[PBE] Al3PAs2 (P3m1), (11-20) slab, 4.0 Å thin film: calculated band gap = 2.04 eV
[r2SCAN] matlockite-type BaFCl (P4/nmm): Hill-averaged shear modulus GH = 20.86 GPa, polycrystalline Young's modulus (Hill) = 54.48 GPa, stiffness matrix element C11 = 77.04 GPa, stiffness matrix element C12 = 25.99 GPa, stiffness matrix element C13 = 37.21 GPa, stiffness matrix element C33 = 65.37 GPa; vs observed: C11 = 71.9 GPa (sound velocities), C12 = 28.2 GPa (sound velocities), C13 = 31.9 GPa (sound velocities), C33 = 65.6 GPa (sound velocities)